First-principles data

Na3Dy4Cu24AuO32 (space group Im-3) was studied in r2SCAN+U, where its density equals 7.15 g/cm³ and its energy above competing phases equals 63 meV/atom.
Pt3V (space group Pm-3m, no. 221) (NSP calculation) was studied in DFT-r2SCAN, where its energy of formation equals -0.41 eV per atom. In the lab, Pt3V (I4/mmm) shows a formation enthalpy of -0.284 eV/atom (direct synthesis calorimetry at 1473 K).
Within DFT-HSE06, V4HfO12 (space group R3c, no. 161) is found to have an energy of formation of -2.59 eV per atom.
NaCsSe (space group P4/nmm, no. 129) was studied in r2SCAN+rVV10, where its bulk modulus equals 22 GPa.